DFT results

* InAl$_3$P$_3$As (R3m, rhombohedral): hybrid DFT (HSE06) calculated band gap 1.89 eV
* Ta$_2$Nb$_3$HfC$_6$ (P3m1, trigonal), on the lattice of Ta2Nb3VC6: v2-sregTM calculated band gap 0.00 eV
* ZrTaMo$_2$ (Fm$\bar{3}$m, cubic), on the lattice of ZrTaNb2: LDA (VWN) calculated band gap 0.00 eV
* Zr4N4At3Br (Fmm2): HSE06+D3(BJ) calculated band gap 1.66 eV
* NbAl (P21/m), on the lattice of VAl: r²SCAN+rVV10+SOC calculated band gap 0.00 eV
* ZnAlSiN3 (P21): DFT (r2SCAN) calculated band gap 3.99 eV
* Sn$_3$GeSe$_4$ (Pm, monoclinic): DFT (LDA) calculated band gap 0.51 eV
* wurtzite indium phosphide, +1.5% uniaxial strain along [1-100], other dimensions held: DFT-PBEsol calculated band gap 0.53 eV; vs lab value: InP (P63mc): band gap 1.42 eV (nanostructure, 300 K, photoluminescence)